Simulation summary

With DFT (PBEsol), we obtain for a two-dimensional crystal of FeCl2 (remark: doubtful: the cells may be in different spin or electronic states, so their differences needn't come from the stated change) an avg. NN distance rNN of 2.422 Å, a separation of the outermost nuclei along the surface normal of 2.804 Å, a cell parameter a of 3.421 Å and an average distance from the Fe site to its 6 nearest neighbors of 2.422 Å.

Calculations on In6P2NAs3 [P31m, trigonal] with MACE-MPA-0 (machine-learned potential) yield a stiffness matrix element C44 of 19.60 GPa, a polycrystalline Poisson's ratio ν (Hill average) of 0.333, a calculated Vickers hardness (empirical relation) of 3.508 GPa, a polycrystalline longitudinal elastic wave velocity vl of 4.175 km/s, a polycrystalline transverse sound velocity of 2.090 km/s and a ΘD (elastic) of 236.4 K.

With DFT (PBEsol), we obtain for L12 AgAu3 [Pm-3m] (+0.5% biaxial strain in the (001) plane) a density of states within about 0.2 eV of the Fermi energy of 0.262 states/eV per atom, a mean Fermi velocity ⟨vF⟩ of 9.997 10⁵ m/s, an energy difference ΔE with respect to the unstrained lattice of 0.352 meV per atom and an avg. in-plane stress (+ = tension) of 0.603 GPa.

With PBE0@PBE, we obtain for zinc blende ZnS ((001)-plane biaxial strain: +2%, cell clamped out of plane) a theoretical smallest valence-to-conduction band gap at the same k-point of 4.032 eV. Experimentally, unstrained ZnS (sphalerite, F-43m) has a band gap of 3.54 eV (298 K).

With DFT-LDA, we obtain for CuAu-ordered InGaSb2 [P-4m2, tetragonal] a lowest zone-center optical phonon frequency (negative if imaginary) of 44.05 cm⁻¹.

Calculations on Ga2Al2SbAs3 [Cm, monoclinic] with GFN1-xTB (tight binding) (remark: without LO-TO splitting) yield a highest optical phonon frequency at Γ of 326 cm⁻¹.

Calculations on In3GaSbAs3 [Pm, monoclinic] with DFT (PBE) yield a crystal density of 5.311 g/cm3, an avg. NN distance rNN of 2.626 Å, a cell parameter a of 7.176 Å, a cell parameter along the b axis of 4.366 Å, a unit-cell parameter c of 7.591 Å and an angle β between the conventional lattice vectors a and c of 90.01 deg.

With PBE+D3(BJ), we obtain for SnPtS4 [P3m1, trigonal] ((0001) biaxial strain, ε = +1.6%) (remark: without LO-TO splitting) a highest optical phonon frequency at Γ of 340 cm⁻¹.

With PBE+D3(BJ), we obtain for MoNb3S4Se4 [P3m1, trigonal] (remark: doubtful) a density of states within about 0.4 eV of the Fermi energy of 0.548 states/eV per atom and a spin polarization ratio near the Fermi energy of -1.42 %.

With DFT (PBE), we obtain for BaGe [Cmcm] a mean atomic volume of 33.8 A^3/atom. Measurements on BaGe (Cmcm) find a volume of 32.45 Å³/atom (diffraction).

Calculations on As2Te3 [C2/m, monoclinic] ([100] axis strained by +1.6%, remaining dimensions unchanged) with PBE+D3(BJ) (remark: doubtful: the gap is so narrow that the bands may be inverted) yield a hole effective mass mh* harmonically averaged over directions of 0.117 m_0. When unstrained As2Te3 (C2/m) is measured, the hole mass is 0.5 m_e.

With DFT (PBEsol), we obtain for fcc Sn a mean atomic volume of 26.3 A^3/atom. When Sn (I41/amd) is measured, the volume is 27.06 Å³/atom (298 K, diffraction).

With DFT (PBEsol), we obtain for ZrMoSi4 [P2, monoclinic] ((010)-plane biaxial strain: +1.6%, cell clamped out of plane) a density of states within about 0.4 eV of the Fermi energy of 0.294 states/eV per atom, an energy difference ΔE with respect to the unstrained lattice of 8.993 meV per atom and an avg. in-plane stress (+ = tension) of 6.059 GPa.

With DFT (PBEsol), we obtain for W3Re [Pm-3n] a mean atomic volume of 15.6 A^3/atom.

Calculations on HfCoPt2Si4 [Pm, monoclinic] with PET-OMat-S (machine-learned potential) yield a formation energy from the elements of -0.54 eV atom⁻¹.

Calculations on LuS [Fm-3m] (on the lattice of YS) with DFT (PBE) yield a density of states within about 0.2 eV of the Fermi energy of 0.474 states/eV per atom, a mean Fermi velocity ⟨vF⟩ of 8.300 10⁵ m/s, a Voigt–Reuss–Hill shear modulus of 27.96 GPa, an aggregate Young's modulus Y (VRH) of 74.24 GPa, a stiffness matrix element C11 of 177.7 GPa and a stiffness matrix element C12 of 18.89 GPa.

Calculations on In3GaN4 [P3m1, trigonal] with HSE06 hybrid DFT yield a theoretical band gap of 0.83 eV.

Calculations on InGa3Te2Se2 [P3m1, trigonal] (P = 2 GPa) with DFT-LDA yield a mean atomic volume of 26.1 A^3/atom.

With vdW-DF-C09, we obtain for CoZrN2Cl [F222, orthorhombic] a density of states within about 0.4 eV of the Fermi energy of 0.640 states/eV per atom and a largest local magnetic moment (spin contribution) of 1.677 μ_B.

Calculations on a two-dimensional crystal of Ga4Se3Te3 with HSE06 hybrid DFT (remark: doubtful) yield an ionization potential (IP) of 5.33 eV.

Calculations on ScOH [Fddd, orthorhombic] with DFT (PBE) yield a bulk modulus B0 of 123 GPa.

Calculations on Pb3ZrSn2O9 [P-3m1, trigonal] with r2SCAN+rVV10 yield a formation energy from the elements of -2.02 eV atom⁻¹.

With PET-OMAD-S+D3(BJ) (machine-learned potential), we obtain for InGaAl2N4 [Cm, monoclinic] ((001) biaxial strain, ε = +1.6%) a mean atomic volume of 11.9 A^3/atom.

With PW91, we obtain for Hg2SSe [P3m1, trigonal] (remark: doubtful: it includes the strain energy of another functional's geometry) a formation energy from the elements of -0.17 eV atom⁻¹.

With PET-OMat-S (machine-learned potential), we obtain for W3TiSSe7 [P3m1] (remark: doubtful: it includes the strain energy of another functional's geometry) a formation energy from the elements of -0.65 eV atom⁻¹.

With SevenNet-l3i5+D3(BJ) (machine-learned potential), we obtain for RbNaHI [P4mm, tetragonal] a stiffness matrix element C11 of 30.30 GPa, a stiffness matrix element C12 of 9.79 GPa, a stiffness matrix element C13 of 2.91 GPa, a stiffness matrix element C33 of 23.26 GPa and a stiffness matrix element C44 of -0.02 GPa.

With WC, we obtain for LuYO3 [P3m1, trigonal] (cell parameters taken from LaYO3) a hole effective mass mh* harmonically averaged over directions of 0.898 m_0.

Calculations on fluorite-type BaF2 with DFT (PBE) (remark: without LO-TO splitting) yield a highest optical phonon frequency at Γ of 236 cm⁻¹. In the lab, it shows a highest zone-centre phonon of 240.9 cm⁻¹ (fluorite, single crystal, 300 K, Raman spectroscopy).

With HSE06 hybrid DFT, we obtain for Hg2Cd2S3Se [P3m1, trigonal] a theoretical band gap of 0.64 eV.

Calculations on Sr2TiSnO6 [P4/mmm] with r2SCAN meta-GGA yield a cell parameter a of 5.638 Å, a unit-cell parameter c of 4.003 Å, a crystal density of 5.713 g/cm3, an avg. NN distance rNN of 2.138 Å, a minimum first-shell distance around Sn of 2.001 Å and a d_max from Sn to its first coordination shell of 2.040 Å.

With MACE-MPA-0 (machine-learned potential), we obtain for CoRh2O4 [Fd-3m] (-2% biaxial strain in the (001) plane) an energy difference ΔE with respect to the unstrained lattice of 4.932 meV per atom and an avg. in-plane stress (+ = tension) of -3.576 GPa.

Calculations on Mn2NiZn [P4/mmm] with r2SCAN+rVV10 yield a density of states within about 0.2 eV of the Fermi energy of 0.486 states/eV per atom, a mean Fermi velocity ⟨vF⟩ of 5.241 10⁵ m/s, a spin polarization ratio near the Fermi energy of -36.65 % and a largest local magnetic moment (spin contribution) of 3.818 μ_B.